First-principles data

LiZnCl3 (Cmc21) was studied in r2SCAN+D4, where its calculated widest gap near the Fermi level equals 5.014 eV and its calculated gap between filled and empty levels equals 5.014 eV. Within DD-r2SCANH, a neutral Ir-on-As antisite defect (Ir(As)) in IrAsTe (P213) (48-atom cell) is found to have a calculated widest gap near the Fermi level of 1.373 eV and a calculated gap between filled and empty levels of 1.373 eV. Pd replacing Zn (Pd(Zn)) in 2H-ZnS (1 in 18) was studied in LC-ωPBE (remark: doubtful), where its calculated widest gap near the Fermi level equals 6.217 eV. Experiment gives undoped ZnS (2H, P63mc) a band gap of 3.91 eV (2 K, gap at Gamma). Within HSE, a neutral O vacancy defect (Vac(O)) (site 2 of 3) in johachidolite (AlCaB3O7) (48-atom cell) is found to have a calculated widest gap near the Fermi level of 4.762 eV and a calculated gap between filled and empty levels of 4.762 eV. V3O7 (Pmmn) was studied in HISS (remark: doubtful), where its calculated widest gap near the Fermi level equals 2.525 eV. Sb replacing Al (Sb(Al)) in chalcopyrite AlCuSe2 (1 in 8) was studied in GGA-PBEsol, where its calculated widest gap near the Fermi level equals 0.667 eV and its calculated gap between filled and empty levels equals 0.667 eV. As measured, undoped AlCuSe2 (chalcopyrite, I-42d) has a band gap of 2.65 eV (110 K, direct). Within B1WC, Rb2AsP2 (Fmmm) is found to have a calculated widest gap near the Fermi level of 1.446 eV and a calculated gap between filled and empty levels of 1.446 eV. Ag replacing Cu (Ag(Cu)) in Cu2B2SSe3 (C2) (1 in 8) was studied in WC, where its calculated widest gap near the Fermi level equals 1.552 eV and its calculated gap between filled and empty levels equals 1.552 eV. Pd replacing Si (Pd(Si)) in davemaoite (CaSiO3) (Pm-3m) (25% Pd) was studied in r2SCAN+rVV10, where its calculated widest gap near the Fermi level equals 3.746 eV and its calculated gap between filled and empty levels equals 1.422 eV. Cu2HgGeS3Te (Cm) was studied in r²SCAN, where its calculated widest gap near the Fermi level equals 0.203 eV and its calculated gap between filled and empty levels equals 0.203 eV. N replacing O (N(O)) (site 1 of 6) in LuLa3O6 (Pm) (1 in 18) was studied in AM05 (remark: doubtful), where its calculated widest gap near the Fermi level equals 2.609 eV. Hg substituting for Al in AlB4N5 (I-4) (1 in 4) was studied in DSH, where its calculated widest gap near the Fermi level equals 4.406 eV, its calculated gap between filled and empty levels equals 0.000 eV, its net spin moment of the cell equals 1 μB and its largest spin moment on one atom equals 0.147 μB. Within GW (G0W0 from HSE06), Cd4Hg3SeTe6 (P1) is found to have a calculated widest gap near the Fermi level of 0.613 eV and a calculated gap between filled and empty levels of 0.613 eV. CsNa2Bi (R-3m) was studied in HSEsol, where its calculated widest gap near the Fermi level equals 0.307 eV and its calculated gap between filled and empty levels equals 0.307 eV. Sb replacing P (Sb(P)) in WZ InP (12.5% Sb) was studied in DD-PBE0, where its calculated widest gap near the Fermi level equals 0.801 eV and its calculated gap between filled and empty levels equals 0.801 eV. When InP (P63mc) is measured, the band gap is 1.42 eV (nanostructure, 300 K, photoluminescence). A neutral O vacancy defect (Vac(O)) (site 2 of 3) in SrBaSiO4 (P21/m) (56-atom cell) was studied in HSE03+SOC, where its calculated widest gap near the Fermi level equals 3.742 eV and its calculated gap between filled and empty levels equals 3.742 eV. Within r²SCAN, a neutral Sb vacancy defect (Vac(Sb)) (2-fold site) in RbCsSb2S4 (C2) (32-atom cell) is found to have a calculated widest gap near the Fermi level of 1.379 eV and a calculated gap between filled and empty levels of 0.016 eV. W substituting for V in YVO4 (I41/amd) (1 in 6) was studied in HSE, where its calculated widest gap near the Fermi level equals 4.261 eV and its calculated gap between filled and empty levels equals 0.000 eV. When undoped YVO4 (I41/amd) is measured, the optical gap is 4.0 eV (approximate absorption edge). Within revPBE0, Bi replacing vanadium (Bi(V)) in α-V2Zn3O8 (1 in 4) is found to have a calculated widest gap near the Fermi level of 3.487 eV and a calculated gap between filled and empty levels of 3.487 eV. Experiment gives undoped V2Zn3O8 (Cmce) a band gap of 2.96 eV (powder, UV-vis absorption edge with integrating sphere). Within optB86b-vdW, GaAl4B3N8 (Cm) is found to have a calculated widest gap near the Fermi level of 4.221 eV and a calculated gap between filled and empty levels of 4.221 eV. A neutral Al vacancy defect (Vac(Al)) (site 2 of 6) in Al6InYN8 (Pm) (32-atom cell) was studied in B3LYP (remark: doubtful), where its calculated widest gap near the Fermi level equals 1.517 eV. Within HSE, a neutral Zn-on-W antisite defect (Zn(W)) (site 1 of 3) in W4Zn3MgO16 (P2) (24-atom cell) is found to have a calculated widest gap near the Fermi level of 1.743 eV, a calculated gap between filled and empty levels of 0.821 eV, a net spin moment of the cell of 4 μB and a largest spin moment on one atom of 0.916 μB. Within r2SCAN+rVV10, C substituting for Si in stishovite (SiO2) (P42/mnm) (1 in 16) is found to have a calculated widest gap near the Fermi level of 3.426 eV and a calculated gap between filled and empty levels of 3.426 eV. In the lab, undoped SiO2 (P42/mnm) shows an optical gap of 8.75 eV (single crystal, 290 K, optical absorption threshold). Within vdW-DF3-opt1, Ag substituting for Na in KNa2BO3 (Pmmn) (1 in 8) is found to have a calculated widest gap near the Fermi level of 2.256 eV and a calculated gap between filled and empty levels of 2.256 eV. Al7GaAs4Sb4 (R3) was studied in HSE, where its calculated widest gap near the Fermi level equals 0.579 eV and its calculated gap between filled and empty levels equals 0.579 eV. Within HSE, Cd4S3Se (R3m) is found to have a calculated widest gap near the Fermi level of 1.675 eV and a calculated gap between filled and empty levels of 1.675 eV. Within HISS, a neutral Mn-on-Mg antisite in a sheet of Mg2MnCl6 (27-atom cell) is found to have a calculated widest gap near the Fermi level of 6.084 eV, a calculated gap between filled and empty levels of 6.084 eV, a net spin moment of the cell of 20 μB and a largest spin moment on one atom of 4.651 μB. AlInY2N4 (Pm) was studied in GGA-PBEsol, where its calculated widest gap near the Fermi level equals 0.944 eV and its calculated gap between filled and empty levels equals 0.944 eV. CdC2O4 (P21/c) was studied in HSEsol, where its calculated widest gap near the Fermi level equals 5.173 eV and its calculated gap between filled and empty levels equals 5.173 eV. Within DD-r2SCANH, As replacing S (As(S)) (next to 4 Mg) in Cd3Mg3S2Se4 (P3m1) (1 in 8) (remark: doubtful) is found to have a calculated widest gap near the Fermi level of 1.661 eV. BiCaO2I (I4mm) was studied in vdW-DF3-opt1, where its calculated widest gap near the Fermi level equals 1.981 eV and its calculated gap between filled and empty levels equals 1.981 eV. Within HISS, a neutral I vacancy defect (Vac(I)) in a sheet of TlAcI (24-atom cell) is found to have a calculated widest gap near the Fermi level of 0.378 eV, a calculated gap between filled and empty levels of 0.378 eV, a net spin moment of the cell of 1 μB and a largest spin moment on one atom of 0.060 μB.